First-principles data

## Ni6Co7 (R-3m, no. 166)
r²SCAN results
modulus of rigidity: 68 GPa
Young modulus: 182 GPa

## Ca2SnO4 (calcium orthostannate) (Pbam, no. 55)
DD-r2SCANH with spin-orbit coupling results
smallest vertical gap relative to the band gap Eg, both from DD-r2SCANH: 0.11 eV

## Ba4Ta2O9 (P-62m)
r2SCANh results
remark: without LO-TO splitting
maximum zone-center phonon frequency (no LO-TO splitting): 848 1/cm

## Eu2GeS4 (P21, no. 4)
r²SCAN results
remark: the magnetic order is undecided
maximum local magnetic moment: 6.84 μ_B
magnetization: 0.95 T
energy change from FM to the most stable non-FM ordering: 2 meV per magnetic atom

## Zn2HgTe3 (Cc, no. 9)
r2SCAN with spin-orbit coupling results
CBM k-linear spin-splitting strength (r2SCAN+SOC): 0.07 eV Å
proportion of Rashba-type spin texture at the CB edge calculated with r²SCAN: 14 %
single-axis share of the spin texture at the conduction band minimum in r²SCAN: 77 %
r2SCAN overall share of conduction-band-edge spins along a single axis: 77 %
ΔE_valley (VBM, r2SCAN): 0.000 meV

## Al2NbHf3C2 (P3m1, no. 156)
GGA-PBEsol results
ρ_calc: 9.34 g/cm3
E_hull (compound itself excluded from the hull): 25 meV atom⁻¹
density of states at the Fermi level: 0.31 per eV per atom

## Cr4FeMgO8 (F-43m, no. 216)
r2SCAN+U results
remark: the magnetic order is undecided
total magnetic moment per atom: 0.14 μB/atom

## CdSiP2 (I-42d)
HSE06 results
computed energy gap: 2.01 eV
observed: band gap = 2.2 eV

## RhGeS (P21/c, no. 14), carriers: holes, per-atom: 0.1
r²SCAN results
superconducting critical temperature Tc at a hole concentration of 0.1 per atom in r2SCAN: 4.0 K
r2SCAN superconducting transition temperature from anisotropic theory with 0.1 holes per atom: 4.1 K
electron-phonon coupling strength calculated with r2SCAN at a hole concentration of 0.1 per atom: 0.59
logarithmic average phonon frequency ω_log at 0.1 holes per atom in r2SCAN: 17.7 meV

## HfAgRbTe3 (P21/m, no. 11)
r2SCAN+rVV10 results
total magnetic moment per atom: 0.00 μB/atom

## Pb3BaLi2 (P6/mmm, no. 191)
r²SCAN results
ρ_calc: 7.50 g/cm3
E_hull (compound itself excluded from the hull): 5 meV atom⁻¹
crystal binding energy relative to isolated atoms: 2.78 eV per atom
density of states at the Fermi level: 0.35 per eV per atom

## GaPd2Mg2 (Immm, no. 71), (013) surface plane
r²SCAN results
surface energy per unit area: 1.05 J/m²

## Mn2CoB2 (P4/mbm)
r2SCAN, harmonic results
r2SCAN-calculated lowest optical vibrational frequency at Γ (minus sign for imaginary modes): 217 1/cm
highest Γ-point phonon frequency without LO-TO splitting (r2SCAN): 731 1/cm
softest cell-doubling zone-boundary phonon in r2SCAN (imaginary frequencies given as negative): 138 1/cm
frequency of the leading phonon instability in r²SCAN (negative, 0 if no mode is unstable): 0 1/cm
upper limit of the r2SCAN phonon spectrum: 731 1/cm
avg. phonon freq. (DFT, r2SCAN): 365 1/cm

## LaSc4Ag5 (P4/mmm)
r²SCAN results
computed energy gap: 0.00 eV

## Cu2Ga2TeS3 (C2), temperature: 300, mass of: Ga, mass: 27.0
Boltzmann equation in r2SCAN, with Ga's mass set to 27 results
r2SCAN Boltzmann-transport lattice thermal conductivity κ_lat at room temperature, averaged over x, y and z, with the mass of one element artificially changed: 6.70 W/(m K)
phonon thermal conductivity κph in the highest-κ direction at room temperature, from the Boltzmann equation with r2SCAN and a modified mass for one element: 7.49 W/(m K)
smallest principal component of the lattice thermal conductivity tensor at room temperature from the Boltzmann transport equation with r²SCAN and a modified mass for one element: 5.64 W/(m K)
lattice thermal conductivity anisotropy κ_max/κ_min at room temperature with one element's mass changed (BTE, r2SCAN): 1.33
isotopically pure average lattice thermal conductivity at room temperature (r2SCAN, BTE, one element's mass changed): 6.76 W/(m K)
average frequency-normalised phonon broadening at room temperature from Boltzmann transport in r2SCAN with a modified mass for one element: 2.96 %

## CrSc3O6 (R-3, no. 148), temperature: 300, mass of: Cr, mass: 192.2
Boltzmann equation in r2SCAN, with Cr's mass set to 192.2 results
remark: without scattering by spins
r2SCAN Boltzmann-transport lattice thermal conductivity κ_lat at room temperature, averaged over x, y and z, with the mass of one element artificially changed: 14.60 W/(m K)
phonon thermal conductivity κph in the highest-κ direction at room temperature, from the Boltzmann equation with r2SCAN and a modified mass for one element: 14.95 W/(m K)
smallest principal component of the lattice thermal conductivity tensor at room temperature from the Boltzmann transport equation with r²SCAN and a modified mass for one element: 13.90 W/(m K)
lattice thermal conductivity anisotropy κ_max/κ_min at room temperature with one element's mass changed (BTE, r2SCAN): 1.08
isotopically pure average lattice thermal conductivity at room temperature (r2SCAN, BTE, one element's mass changed): 14.72 W/(m K)
r2SCAN phonon thermal conductivity in the a direction at room temperature from Boltzmann transport theory with one element's mass artificially altered: 14.95 W/(m K)

## Sr3(AsO4)2 (strontium arsenate) (R-3m, no. 166)
HSE06 results
computed energy gap: 6.23 eV

## MgTh (Pm-3m, no. 221)
r2SCAN, from the optical spectrum results
intraband plasma energy ħω_p: 3.76 eV

## SrN2 (strontium diazenide) (I4/mmm, no. 139)
r2SCAN+rVV10 results
total magnetic moment per atom: 0.00 μB/atom

## CuLuGe (P-6m2, no. 187)
r2SCAN, from the Fermi surface results
average Drude plasma frequency: 5.48 eV

## HgCuAgSiS4 (Pc, no. 7)
r2SCAN+rVV10 results
ρ_calc: 5.36 g/cm3
E_hull (compound itself excluded from the hull): -3 meV atom⁻¹
crystal binding energy relative to isolated atoms: 3.60 eV per atom

## beta-GaCo, (110) surface plane
r²SCAN results
surface energy per unit area: 1.60 J/m²

## AlMg (P4/mmm, no. 123)
r2SCAN+rVV10 results
modulus of rigidity: 37 GPa
Young modulus: 93 GPa

## SnNa2S2 (Pbcn, no. 60)
r2SCAN+rVV10 results
total magnetic moment per atom: 0.00 μB/atom

## Ag2BeSnS4 (I-42m)
HSE06 results
computed energy gap: 1.46 eV

## Tm2CdGe2 (P4/mbm), (100) surface
r²SCAN results
surface energy per unit area: 1.17 J/m²

## CsBiMo2O8 (cesium bismuth molybdate) (P2/c, no. 13)
r²SCAN results
formation energy: -2.06 eV per atom

## Ag6CaGe2 (P-3m1, no. 164)
r2SCAN+rVV10 results
mean atomic volume: 18.8 Å3/atom

## LaMg3Ir (P21/m)
r²SCAN results
total magnetic moment per atom: 0.00 μB/atom

## ordered CdSe0.2S0.8 (I-4, no. 82), (132) surface plane
r2SCAN+rVV10 results
surface energy per unit area: 0.56 J/m²

## Ga3O7P (R3m, no. 160), (31-42) surface plane
r²SCAN results
remark: may be polar
surface energy per unit area: 1.55 J/m²

## Pd4Tm3Ge4 (Immm, no. 71)
r²SCAN results
ρ_calc: 10.19 g/cm3
E_hull (compound itself excluded from the hull): -11 meV atom⁻¹
density of states at the Fermi level: 0.55 per eV per atom